Computed values

Compound; Space group; Case; Functional; Remark; ω_max(Γ) [cm^-1]; measured
C12H8N2Te4; P-1; -; rVV10; without LO-TO splitting; 3090; -
TiSiO4 (titanium orthosilicate); Pmmm; -; rigid-ion Morse (force field); without LO-TO splitting; 970; -
B4NP2As; Pmm2; -; DFT-PBEsol; without LO-TO splitting; 865; -
RbAgC2N2; R-3m; -; DFT-PBEsol; without LO-TO splitting; 2188; -
WAg; Pm-3m; at 6 gigapascals; MACE-MPA-0 (machine-learned potential); without LO-TO splitting; 164; -
Mg3La3NiPd2; P-62m; -; PET-OMat-S (machine-learned potential); without LO-TO splitting; 247; -
2H-SiGe; -; -; GFN1-xTB (tight binding); without LO-TO splitting; 333; Si0.5Ge0.5 (diamond-type random alloy, Fd-3m): highest zone-centre phonon 490 cm⁻¹ (film, 300 K, Raman scattering)
SrCaTeO5; Cm; -; DFT-PBEsol; without LO-TO splitting; 729; -
Co2NiSn; P4/mmm; -; DFT (LDA); "doubtful: it relaxed to a cell whose proportions differ from the given one's by over 8%; without LO-TO splitting"; 279; -
Ti3Ru4Ni2Al3; P-3m1; ordering with P-3m1 symmetry, 67% of pairs unlike; PET-OMat-S (machine-learned potential); without LO-TO splitting; 333; -
ErCu2As2; P-3m1; -; MACE-MPA-0 (machine-learned potential); without LO-TO splitting; 192; -
Cd7Cu; Cmmm; -; PET-MAD-S 1.6 (machine-learned potential); without LO-TO splitting; 163; -